First-principles data

Compound & Space group & Case & Theory & Remark & Result & observed \\
\hline
monoclinic SnSi$_{11}$ & Cm, No. 8 & uniaxial strain ε = -2.25% along [001] & PET-OMAD-S (machine-learned potential) & - & strain energy E$_s$ 4.250 meV atom⁻¹; uniaxial stress σ (positive in tension) -2.886 GPa & - \\
B3 AgBr & - & - & GGA-PBEsol & - & E$_{form}$ -0.38 eV atom⁻¹ & AgBr (cubic, Fm-3m): formation enthalpy = -99.5 kJ/mol (293 K) \\
NbSe$_2$ & - & ultrathin sheet & GGA-PBE & - & D(E) averaged from about 0.2 eV below to about 0.2 eV above E$_F$ 0.905 states/eV per atom; in-plane ⟨Y$_{2D}$⟩ 77.53 N/m & - \\
monoclinic Cu$_5$Li$_3$O$_4$ & C2, No. 5 & - & HSE06 & - & calculated direct gap E$_g$,dir 2.779 eV & - \\
tetragonal Ga$_2$FeCr & P4/mmm, No. 123 & uniaxial strain ε = +2.4% along [110] & optB86b-vdW & - & D(E) averaged from about 0.4 eV below to about 0.4 eV above E$_F$ 0.799 states/eV per atom; maximum atom-resolved spin moment 2.979 μB & - \\
AuCuSn2 & Pmma & - & LDA & - & bulk elastic modulus 99 GPa & - \\
PbZnSnSe4 & I-4 & -1% uniaxial strain along [001] & r²SCAN & - & lattice parameter along the a axis 5.697 Å; c 13.52 Å; density 5.353 g/cc; mean nearest-neighbour (NN) spacing 2.566 Å; minimum distance from Zn to its nearest neighbors 2.491 Å; distance from zinc to the furthest atom in its first coordination sphere 2.491 Å & - \\
Sc$_2$SnTe$_4$ & - & ultrathin sheet & PET-OMat-S (machine-learned potential) & - & min. optical phonon freq. at Γ (imag. as negative) 33.52 cm-1 & - \\
rhombohedral GaAl$_2$ScO$_6$ & R3, No. 146 & - & GGA-PBEsol & - & average volume per atom 9.5 A^3/atom & - \\
Au5Ag & P2/m & +2.4% biaxial strain in the (001) plane & GGA-PBEsol & - & average volume per atom 17.4 A^3/atom & - \\
rhombohedral FeRuBi$_2$O$_6$ & R3, No. 146 & under biaxial strain of -1% in the (0001) plane & GGA-PBEsol & - & average volume per atom 12.1 A^3/atom & - \\
tetragonal PtCo$_3$Fe$_4$ & P4/mmm, No. 123 & keeping the Fe$_4$Co$_3$Ni lattice & GGA-PBE & - & D(E) averaged from about 0.2 eV below to about 0.2 eV above E$_F$ 0.995 states/eV per atom; spin polarization near E$_F$ -69.88 %; maximum atom-resolved spin moment 2.725 μB & - \\
orthorhombic Bi$_2$Ca$_2$Sr$_2$O & Imm2, No. 44 & - & r²SCAN & without LO-TO splitting & highest optical phonon frequency at Γ 331 cm-1 & - \\
hexagonal AlTi & P$\bar{6}$m2, No. 187 & under biaxial strain of +3% in the (0001) plane & GGA-PBE & without LO-TO splitting & highest optical phonon frequency at Γ 339 cm-1 & - \\
rhombohedral Ga$_2$In$_3$P$_3$As$_2$ & R3m, No. 160 & pressurized to 2 GPa & SevenNet-0 (machine-learned potential) & - & average volume per atom 24.5 A^3/atom & - \\
monoclinic Ni$_8$CaSi$_3$ & C2/c, No. 15 & - & GGA-PBE & - & average volume per atom 12.3 A^3/atom & - \\
rhombohedral Zn$_{17}$Lu$_2$ & R$\bar{3}$m, No. 166 & - & r²SCAN & doubtful & D(E) averaged from about 0.4 eV below to about 0.4 eV above E$_F$ 0.225 states/eV per atom & - \\
Ga3AlAs4 & Cm & Cm order with 46% unlike pairs & GGA-PBEsol & - & E$_{form}$ -0.33 eV atom⁻¹ & - \\
Fe3Co2Ni & Cmmm & - & GGA-PBEsol & - & total magnetic moment per atom 2.07 Bohr magnetons per atom & - \\
cubic PbRb$_2$Cl$_6$ & Fm$\bar{3}$m, No. 225 & - & SevenNet-0 (machine-learned potential) & - & bulk elastic modulus 8 GPa & - \\
rhombohedral V$_2$Ti$_3$CN$_4$ & R$\bar{3}$m, No. 166 & uniaxial strain ε = -1.2% along [11$\bar{2}$0] & MACE-MPA-0 (machine-learned potential) & - & average volume per atom 9.3 A^3/atom & - \\
TiSiO4 & F-43m & - & GGA-PBE & - & min. optical phonon freq. at Γ (imag. as negative) 25.41 cm-1 & - \\
ST12 C & - & - & CHGNet 0.3.0 (machine-learned potential) & - & average volume per atom 5.9 A^3/atom & C (Fd-3m): volume = 5.67 Å³/atom (303 K, diffraction) \\
tetragonal TlInTe2 & I4/mcm & - & HSE06@PBE & - & calculated direct gap E$_g$,dir 1.099 eV & - \\
MoWS$_4$ & - & ultrathin sheet, in-plane uniaxial ε = -0.75%, ⊥ shortest lattice translation & GGA-PBEsol & - & reciprocal of the direction-averaged inverse hole effective mass 0.493 mₑ; strain energy E$_s$ 0.779 meV atom⁻¹; uniaxial membrane stress (negative in compression) -1.079 N/m & - \\
trigonal Ge$_5$Si$_7$ & P3m1, No. 156 & uniaxial [1$\bar{1}$00] strain of +2%, laterally clamped & GGA-PBEsol & - & strain energy E$_s$ 4.311 meV atom⁻¹; uniaxial stress σ (positive in tension) 3.180 GPa & - \\
cubic TiBaO$_3$ & Pm$\bar{3}$m, No. 221 & keeping the BaSnO$_3$ lattice & GGA-PBE & - & polycrystalline Poisson's ratio ν (Hill average) 0.189; v$_L$ (polycrystal) 5.972 km/s; v$_t$ (polycrystal) 3.697 km/s; Θ$_D$ (elastic) 497.1 K & unstrained TiBaO3 (P4mm): Poisson's ratio = 0.325 (298 K), longitudinal speed of sound = 5.5 km/s, transverse speed of sound = 3160 m/s (298 K, poled ceramic, constant D (piezoelectrically stiffened)) \\
trigonal SnTiTe$_4$ & P3m1, No. 156 & - & LDA & - & D(E) averaged from about 0.2 eV below to about 0.2 eV above E$_F$ 0.615 states/eV per atom & - \\
trigonal Al$_2$LuLaO$_6$ & P$\bar{3}$m1, No. 164 & - & LDA & - & average volume per atom 11.9 A^3/atom & - \\
rhombohedral TiSi$_3$O$_8$ & R$\bar{3}$m, No. 166 & (11$\bar{2}$0) biaxial strain, ε$_∥$ = -2.25%, ε$_⊥$ = 0 & LDA & - & calculated electronic band gap 4.09 eV & - \\
orthorhombic Cs$_3$NaH$_4$ & Pmmm, No. 47 & - & r²SCAN & - & E$_{form}$ -0.19 eV atom⁻¹ & - \\
hexagonal AlNb$_6$SiC$_4$ & P$\bar{6}$m2, No. 187 & +3% shear deformation between [11$\bar{2}$0] and [1$\bar{1}$00] & GGA-PBEsol & - & mean nearest-neighbour (NN) spacing 2.270 Å; minimum distance from C to its nearest neighbors 2.151 Å; distance from carbon to the furthest atom in its first coordination sphere 2.238 Å & - \\